PET-OMAD-S (machine-learned potential) gives tetragonal Al₄As₂InN₃ (space group I-4m2, no. 119) (remark: without LO-TO splitting) a top zone-centre optical mode of 615 cm-1. LDA gives rhombohedral ordered Ga₀.₂₅Al₀.₇₅P₀.₇₅Sb₀.₂₅ (space group R3m, no. 160) a heat of formation of -0.40 eV/atom. HSE06 predicts that Ca2MgTe3 (space group P-3m1) has a computed bandgap energy of 2.45 eV. PET-OMat-S (machine-learned potential) predicts that YTi2InC (space group P4/mmm) has a heat of formation of -0.47 eV/atom. PBE0 predicts that CdZnSeTe (space group R3m) has a volume of 28.9 Å^3/atom. HSE06 predicts that cubic CdLa₃O (space group Pm-3m, no. 221) (under uniaxial strain of +1% in the [110] direction) has an energy relative to the unstrained structure of 0.790 meV/atom and a uniaxial stress (+ tensile, − compressive) of 0.960 GPa. HSE06+D3(BJ) gives CoAsO4 (space group C2/m) (at 6 GPa) a computed bandgap energy of 4.26 eV. GGA-PBEsol gives hexagonal FrInTe₂ (space group P6₃/mmc, no. 194) an elastic-constant Debye temperature T_D of 135.1 K. r²SCAN predicts that Al2Se5 (space group I4/m) (+0.5% biaxial strain in the (001) plane) has an energy relative to the unstrained structure of 0.149 meV/atom and a direction-averaged in-plane stress σ_ip (positive for tension) of 0.190 GPa. mTASK predicts that SrCu2O2 (space group I41/amd) (-1.6% uniaxial strain along [110]) has a computed minimum direct band gap of 2.260 eV. Measurements on unstrained SrCu2O2 (I41/amd) find a band gap of 3.3 eV. GGA-PBEsol predicts that orthorhombic Hg₂LaMg₂ (space group Fmmm, no. 69) has a unit-cell parameter a of 6.225 Å, a lattice parameter b of 6.241 Å, a c-axis length of 12.71 Å, a ρ_calc of 7.919 g/cm³, an average nearest-neighbour interatomic distance of 2.942 Å and a mean nearest-neighbour (NN) distance of mercury for a coordination number of 5 of 2.824 Å. HSE06 gives rhombohedral BiNaO₆Zr₂ (space group R3, no. 146) a computed bandgap energy of 4.57 eV. GGA-PBEsol predicts that Sc3CoPd2 (space group P4/mmm) has a volume of 16.5 Å^3/atom. SevenNet-0 (machine-learned potential) gives β-CCuNS (space group P6₃mc, no. 186) a volume of 17.5 Å^3/atom. Experiment gives CCuNS (Pbca) a volume of 16.53 Å³/atom (diffraction). MS-PBEl predicts that tetragonal PdRuTi₄ (space group P4/mmm, no. 123) (biaxial ε_∥ = -2%, (001) plane) has an energy relative to the unstrained structure of 11.88 meV/atom and a direction-averaged in-plane stress σ_ip (positive for tension) of -4.933 GPa. mBEEF predicts that MoSi2-type AlAu₂ (biaxial ε_∥ = +3%, (110) plane) has a DOS within ~0.2 eV of E_F of 0.216 states/eV per atom, an average Fermi velocity of 12.29 10⁵ m/s and a direction-averaged in-plane stress σ_ip (positive for tension) of 4.333 GPa.